First-principles data

Experimentally, WSSe (P3m1) has an optical gap of 1.89 eV (film, 1 layer, 4 K, reflectance contrast and photoluminescence). Calculations on a sheet of WSSe (space group Pm) (4 layers) with HISS yield a calculated electronic band gap of 1.7 eV.
With r2SCAN+rVV10, we obtain for Mn replacing Ti (Mn_Ti) in ZrTiMoIr (space group F-43m) (1 in 8) a near-Fermi-level density of states (DOS, window half-width ≈ 0.4 eV) of 0.667 states/eV per atom, a spin polarization near EF of 12.44 %, a total spin moment per cell of 0.909 μB and a largest atomic spin magnetic moment of 3.438 μB.
As measured, KAuI4 (P21/c) has a volume of 38.89 Å³/atom (diffraction). Calculations on KAuI4 (space group P21/c) with PET-OMAD-S (machine-learned potential) yield a V/N of 38 Å³/atom.
Calculations on the (001) surface plane of Y4CTe2 (space group C2/m) (14.6 Å film) with BEEF-vdW (remark: doubtful: it includes the strain energy of another functional's geometry) yield a γ_surf of 0.5 J m-2.